Computed values

crystal  symmetry  system  functional  result  measured
hexagonal TaNbMo₂Co₁₂  P6̄m2  -  PBE  enthalpy of formation -0.14 eV atom⁻¹  -
cubic LaYAl₂O₆  Fm3̄m  -  HSE06@PBE  calculated lowest direct band-gap energy E_dir 4.893 eV  -
WO2  P21/c  -  PBE  V/N 10.3 A^3/atom  volume 11.09 Å³/atom (diffraction)
tetragonal Tl₁₂NFBr₈  P4/m  shear strain of +4.5% between the [001] and [100] directions  PBE  hole effective mass (harmonic mean over directions) 0.458 m_0; elastic strain energy 1.288 meV per atom; shear stress τ 0.252 GPa  -